Calculated properties

At the LDA level, AgCuF6 [P312] shows a mean atomic volume of 11 Å3/atom. At the PET-MAD-S 1.6+D3(BJ) (machine-learned potential) level, GaAlO3 [R3m] shows a mean atomic volume of 10 Å3/atom. According to HSE06, sodium calcium lanthanum bromide (NaCaLaBr₆) [P3] has a mean atomic volume of 28 Å3/atom. According to PBEsol, BaCu₂GeS₃Se [P1] has a mean atomic volume of 22 Å3/atom. At the HSE06 level, Cd2ZnSeTe2 [I-4m2] shows a mean atomic volume of 31 Å3/atom. According to AM05, Sn₃Ge₈C [P3m1] has a mean atomic volume of 24 Å3/atom. According to HSE06+D3(BJ), Sn2PtS3Se3 [P3m1] has a mean atomic volume of 22 Å3/atom. According to r²SCAN, Mg₂GeO₄ [Imma] (at 4 GPa) has a mean atomic volume of 10 Å3/atom. Experimentally, Mg2GeO4 (Fd-3m) at ambient pressure has a volume of 10.01 Å³/atom (diffraction). According to PBEsol, Ta₄ZnPd₅ intermetallic [Cmmm] has a mean atomic volume of 16 Å3/atom. According to HSE06, Cu₂Al intermetallic [P2₁/m] has a mean atomic volume of 13 Å3/atom. According to vdW-DF-cx, SrAu₃Ag₂ intermetallic [P6/mmm] has a mean atomic volume of 21 Å3/atom. According to r²SCAN, Lu₅Co₄Cu intermetallic [P4/mmm] has a mean atomic volume of 18 Å3/atom. According to PBEsol, Sr2Zn2GeSn [P-6m2] has a mean atomic volume of 26 Å3/atom. At the HSE06 level, Ni₃Al intermetallic [Fm3̄m] shows a mean atomic volume of 11 Å3/atom. At the PBEsol level, Mg₂GaPN₄ [Pmn2₁] (+0.8% biaxial strain in the (001) plane) shows a mean atomic volume of 11 Å3/atom. According to PBEsol, Hf₂Zr₄Ni₅Ru intermetallic [I4mm] has a mean atomic volume of 16 Å3/atom. According to PBEsol, AgAlS2 [P-4m2] (at 1 GPa) has a mean atomic volume of 20 Å3/atom. As measured, AgAlS2 (P3m1) at ambient pressure has a volume of 18.14 Å³/atom (diffraction). According to PBEsol, BaZrAsPO₈ [Cm] (-0.8% biaxial strain in the (001) plane) has a mean atomic volume of 15 Å3/atom. According to GFN1-xTB (tight binding), Al5As2P3 [R3m] (+0.75% biaxial strain in the (0001) plane) has a mean atomic volume of 22 Å3/atom. According to MACE-MPA-0+D3(BJ) (machine-learned potential), cesium gold bromide (Cs₃Au₂Br) [Immm] has a mean atomic volume of 46 Å3/atom. According to PBEsol, GaAlB₂N₄ [Pm] (-1.5% biaxial strain in the (010) plane) has a mean atomic volume of 8 Å3/atom. At the PBEsol level, Mg₃ZnCd intermetallic [Imm2] (at 1.5 GPa) shows a mean atomic volume of 20 Å3/atom. At the MACE-MPA-0 (machine-learned potential) level, Y2ScCu3O6 [C2/m] shows a mean atomic volume of 15 Å3/atom. At the HSE06 level, PdCu₂ intermetallic [Fd3̄m] shows a mean atomic volume of 13 Å3/atom. According to PET-MAD-S 1.6 (machine-learned potential), Ruddlesden-Popper Ba2SnO4 [I4/mmm] (+1.5% uniaxial strain along [100]) has a mean atomic volume of 17 Å3/atom. Experiment gives unstrained Ba2SnO4 (I4/mmm) a volume of 16.17 Å³/atom (diffraction). According to EAM (force field), TaW₇ intermetallic [P4/mmm] has a mean atomic volume of 16 Å3/atom. According to vdW-DF2, Nb6Pt3Cu2Ni [C2/m] has a mean atomic volume of 17 Å3/atom. At the r²SCAN+D3(BJ) level, 3R-TaS₂ (-2% biaxial strain in the (0001) plane) shows a mean atomic volume of 19 Å3/atom. In the lab, unstrained TaS2 (Fmm2) shows a volume of 35.06 Å³/atom (diffraction). According to r²SCAN, B3 AlAs (-1% biaxial strain in the (111) plane) has a mean atomic volume of 23 Å3/atom. In experiments on unstrained AlAs (F-43m), the volume is 22.67 Å³/atom (diffraction). According to AM05, indium gallium aluminum nitride (In₂GaAlN₄) [I4̄] has a mean atomic volume of 13 Å3/atom. According to LDA, indium gallium aluminum arsenide (InGa₂AlAs₄) [Pmm2] has a mean atomic volume of 24 Å3/atom. At the LDA level, Mg₄AsPN₆ [Cm] shows a mean atomic volume of 11 Å3/atom.